Computed values

Task: estimate the PBE+D3(BJ) result for Cd₂HgS₂Se (P3m1) (remark: without LO-TO splitting).
Answer: highest zone-center phonon 283 cm-1

Task: estimate the PET-OMAD-S+D3(BJ) (machine-learned potential) result for MgCdPI (P3m1) (-0.5% biaxial strain in the (0001) plane) (remark: without LO-TO splitting).
Answer: highest zone-center phonon 399 cm-1

As measured, unstrained Li2O (antifluorite, Fm-3m) has a highest zone-centre phonon of 520 cm⁻¹ (powder, Raman spectroscopy).
Q: What does rigid-ion Morse (force field) give for lithia (Fm3̄m) (+3.6% biaxial strain in the (001) plane, other dimensions held) (remark: without LO-TO splitting)?
A: The highest zone-center phonon is 449 cm-1.

Q: What does SevenNet-0 (machine-learned potential) give for ordered In₀.₅GaAl₀.₅O₃ (R3) (remark: without LO-TO splitting)?
A: The highest zone-center phonon is 645 cm-1.

Experimentally, Si0.5Ge0.5 (diamond-type random alloy, Fd-3m) has a highest zone-centre phonon of 490 cm⁻¹ (film, 300 K, Raman scattering).
Q: What does PET-OMat-S (machine-learned potential) give for wurtzite Si₀.₅Ge₀.₅ (P6₃mc) (-1.6% biaxial strain in the (0001) plane) (remark: without LO-TO splitting)?
A: The highest zone-center phonon is 409 cm-1.

Task: estimate the LDA result for ordered Cd₀.₅Hg₀.₅S₀.₅Se₀.₅ (P3m1) (-1% biaxial strain in the (0001) plane) (remark: without LO-TO splitting).
Answer: highest zone-center phonon 266 cm-1

Task: estimate the GGA-PBE result for LiAgClBr (P4/mmm) (+2.4% biaxial strain in the (100) plane) (remark: without LO-TO splitting).
Answer: highest zone-center phonon 135 cm-1

Task: estimate the GGA-PBE result for beta-brass (CuZn) (Pm-3m) (at 7.5 GPa) (remark: without LO-TO splitting).
Answer: highest zone-center phonon 221 cm-1

Task: estimate the GGA-PBE result for anti-NiAs-type niobium mononitride (remark: without LO-TO splitting).
Answer: highest zone-center phonon 639 cm-1

Task: estimate the SevenNet-l3i5 (machine-learned potential) result for ordered EuS₀.₅Te₀.₅ (P4/mmm) (remark: without LO-TO splitting).
Answer: highest zone-center phonon 122 cm-1

Task: estimate the GGA-PBEsol result for rock-salt ZrN (Fm-3m) (+2.4% biaxial strain in the (001) plane) (remark: without LO-TO splitting).
Answer: highest zone-center phonon 516 cm-1

Task: estimate the PET-OMat-S+D3(BJ) (machine-learned potential) result for ordered Ga₀.₅Al₀.₅Sb (P3m1) (+1.5% uniaxial strain along [1-100], other dimensions held) (remark: without LO-TO splitting).
Answer: highest zone-center phonon 314 cm-1